DFT results

DFT-PBEsol run on Ni9InSb2 (space group P-3m1, No. 164) finished: volume = 12.4 Å³/atom
rev-vdW-DF2 run on scrutinyite-type tin(IV) oxide finished: volume = 12.5 Å³/atom; vs expt.: SnO2 (P42/mnm): volume 11.97 Å³/atom (diffraction)
DFT-HSE06 run on NbWMo4 (space group Cmm2, No. 35) finished: volume = 15.8 Å³/atom
DFT-PBEsol run on BeZnTe2 (space group P-4m2, No. 115) finished: volume = 24.9 Å³/atom
DFT-HSE06 run on NiBi2 (space group C2/m, No. 12), +2.4% uniaxial strain along [001] finished: volume = 23.7 Å³/atom
r2SCAN+D3(BJ) run on diarsenic triselenide (space group C2/m, No. 12), -1% uniaxial strain along [010] finished: volume = 24.0 Å³/atom; vs expt.: unstrained As2Se3 (C2/m): volume 23.13 Å³/atom (diffraction)
rigid-ion Morse (force field) run on magnesium metastannate (space group Imma, No. 74) finished: volume = 11.4 Å³/atom
PET-MAD-S 1.6 (machine-learned potential) run on TaIr2Cu (space group I4/mmm, No. 139), +0.8% biaxial strain in the (001) plane finished: volume = 14.7 Å³/atom
optB88-vdW run on L12 MnNi3 (space group Pm-3m) finished: volume = 11.2 Å³/atom; vs expt.: volume 11.60 Å³/atom (diffraction)
DFT-r2SCAN run on Ga6P2As3Sb (space group P-4m2, No. 115), +1% biaxial strain in the (001) plane finished: volume = 23.1 Å³/atom
DFT (LDA) run on InAl3P3As (space group Pmm2, No. 25), +1.5% biaxial strain in the (001) plane finished: volume = 22.0 Å³/atom
SCAN run on TiNiP (space group P63/mmc, No. 194) finished: volume = 13.0 Å³/atom